Simulation summary

crystal & symmetry & case & functional & remark & result & experiment \\
\hline
PdCu4Zn5 intermetallic & - & (110)-oriented film, approximately 8 Å thick, with Cd on the outermost Zn sites & GGA-PBEsol & doubtful & density of states within about 0.2 eV of the Fermi energy 0.390 states/eV per atom & - \\
magnesium indium nitride Mg6In2N & Fm-3m, #225 & - & LDA & - & density of states within about 0.2 eV of the Fermi energy 0.439 states/eV per atom & - \\
Ta6RhPt5 & Immm & (001) surface, 11.8 Å film & HSE06 & - & density of states within about 0.2 eV of the Fermi energy 0.649 states/eV per atom & - \\
Mg3Y2Au4 intermetallic & - & (10-10)-oriented film, slab thickness of about 8 Å, indexed in the ordered cell, Au atoms nearest the surface replaced with Ag & HSE06 & doubtful & density of states within about 0.2 eV of the Fermi energy 0.429 states/eV per atom & - \\
U2Ir2Sn intermetallic & P4/mbm, #127 & (100) surface plane, 3.8-Å-thick slab & GGA-PBEsol & - & density of states within about 0.2 eV of the Fermi energy 2.080 states/eV per atom; spin polarisation of the electronic states near the Fermi level 55.65 %; maximum site-projected spin moment 1.500 μ_B & - \\
L12 Fe3Ga & Pm-3m & - & GGA-PBEsol & - & density of states within about 0.2 eV of the Fermi energy 0.562 states/eV per atom; average vF 2.601 10⁵ m/s; spin polarisation of the electronic states near the Fermi level -0.16 %; maximum site-projected spin moment 2.340 μ_B & Fe3Ga (Fm-3m): ordered moment = 1.7 μB (for Fe) \\
Zr5Rh4Cu intermetallic & P4/mmm, #123 & (110) surface plane, 4.6-Å-thick slab & GGA-PBEsol & - & density of states within about 0.2 eV of the Fermi energy 0.899 states/eV per atom & - \\
niobium tin selenide NbSnSe4 & C2/m, #12 & - & LDA & - & density of states within about 0.2 eV of the Fermi energy 0.445 states/eV per atom & - \\
TiCu2Al & Fm-3m & - & HSE06 & - & density of states within about 0.2 eV of the Fermi energy 0.326 states/eV per atom; average vF 6.563 10⁵ m/s & - \\
Rh2In3 intermetallic & P-3m1, #164 & (0001) surface plane, 5.5-Å-thick slab & LDA & - & density of states within about 0.2 eV of the Fermi energy 0.490 states/eV per atom & - \\
FeCoPt4Ni4 intermetallic & P4mm, #99 & - & r²SCAN & - & density of states within about 0.2 eV of the Fermi energy 0.852 states/eV per atom; spin polarisation of the electronic states near the Fermi level -61.29 %; maximum site-projected spin moment 3.163 μ_B & - \\
La6NiSn2 intermetallic & Fm-3m, #225 & (111) surface plane, 5.9-Å-thick slab & SG4 & - & density of states within about 0.2 eV of the Fermi energy 1.518 states/eV per atom & - \\